DFT results

When hexagonal Ho5Pr3CoCd3 (P63mc, hexagonal) is calculated with DFT (PBE), the volume is 28.0 Å³ per atom.

When tetragonal La3Si2 (P4/mbm, tetragonal) (biaxially strained by -2.4% in the (001) plane) is calculated with DFT-LDA, the volume is 25.4 Å³ per atom.

When tetragonal CaMgNCl (I-4m2, tetragonal) is calculated with WC, the volume is 16.9 Å³ per atom.

When In (I4/mmm) is calculated with DFT (PBE), the volume is 27.5 Å³ per atom. In the lab, it shows a volume of 25.49 Å³/atom (diffraction).

We ran DFT (PBE) on rhombohedral ordered Sn0.5Si0.5O2 (R-3m, rhombohedral) (at a pressure of 8 GPa) and found that its volume is 20.8 Å³ per atom.

We ran DFT (PBE) on tetragonal YSi2NbO8 (I-4m2, tetragonal) and found that its volume is 11.3 Å³ per atom.

When tetragonal CrMnSbO6 (P42nm, tetragonal) is calculated with PBE+U, the volume is 10.8 Å³ per atom.

When Ruddlesden-Popper Ba2ZrO4 (I4/mmm) (+3% uniaxial strain along [110]) is calculated with PET-OMAD-S+D3(BJ) (machine-learned potential), the volume is 16.5 Å³ per atom. Measurements on unstrained Ba2ZrO4 (I4/mmm) find a volume of 17.16 Å³/atom (diffraction).